First-principles data

ScGaN2 (space group P-3m1), on the lattice of ScAlN2 / PBEsol / calculated lowest direct band-gap energy E_dir 0.861 eV
Al2PAs (space group R3m), -3.6% biaxial strain in the (11-20) plane, other dimensions held / PBE0@PBE / calculated lowest direct band-gap energy E_dir 3.393 eV
La2Se2HI (space group Pmm2), +2% biaxial strain in the (100) plane, other dimensions held / HSE06@PBE / calculated lowest direct band-gap energy E_dir 1.383 eV
tetragonal BaSrZr₂O₆ (space group P4/mmm), under biaxial strain of +1% in the (001) plane / HSE06@PBE / calculated lowest direct band-gap energy E_dir 5.362 eV
cubic CaMgFeH₆ (space group F4̄3m), under biaxial strain of -0.75% in the (110) plane / PBEsol / calculated lowest direct band-gap energy E_dir 1.524 eV
monoclinic MgZn₃O₄ (space group Cm) / GW (G0W0 from PBE) / calculated lowest direct band-gap energy E_dir 2.716 eV; vs experiment: MgZn3O4 (alloy, P63mc): band gap = 3.83 eV (film, optical absorption)
BaHfSi3O9 (space group P-6c2) / r2SCAN / calculated lowest direct band-gap energy E_dir 5.528 eV
YAlO3 (space group R32), +2% biaxial strain in the (0001) plane, other dimensions held / PBEsol / calculated lowest direct band-gap energy E_dir 3.917 eV
rhombohedral aluminium carbide, under biaxial strain of +0.8% in the (0001) plane / PBE / calculated lowest direct band-gap energy E_dir 1.988 eV
monoclinic AgBiO₂ (space group C2/m), ε_[001] = +2.4%, uniaxial / r²SCAN+D3(BJ) / calculated lowest direct band-gap energy E_dir 2.361 eV
magnesia (MgO) / PBEsol / calculated lowest direct band-gap energy E_dir 4.650 eV; vs experiment: band gap = 7.8 eV (rock-salt, approximate)
4H-carborundum / PBEsol / calculated lowest direct band-gap energy E_dir 3.234 eV; vs experiment: SiC (3C, F-43m): smallest direct gap = 6.0 eV (298 K)
Zn2NCl (space group P3m1), +3% biaxial strain in the (0001) plane / HSE06 / calculated lowest direct band-gap energy E_dir 1.168 eV; vs experiment: unstrained Zn2NCl (Pna21): band gap = 3.21 eV
trigonal Mg₃SSeTe (space group P3m1), ε_[112̄0] = +1%, uniaxial / HSE06@PBE / calculated lowest direct band-gap energy E_dir 2.137 eV
Na4SSe (space group P4/mmm), +1% biaxial strain in the (001) plane / PBE0@PBE / calculated lowest direct band-gap energy E_dir 3.852 eV
hexagonal caesium chloride (CsCl) (space group P6₃/mmc) / HSE06@PBE / calculated lowest direct band-gap energy E_dir 5.746 eV; vs experiment: CsCl (Pm-3m): band gap = 8.3 eV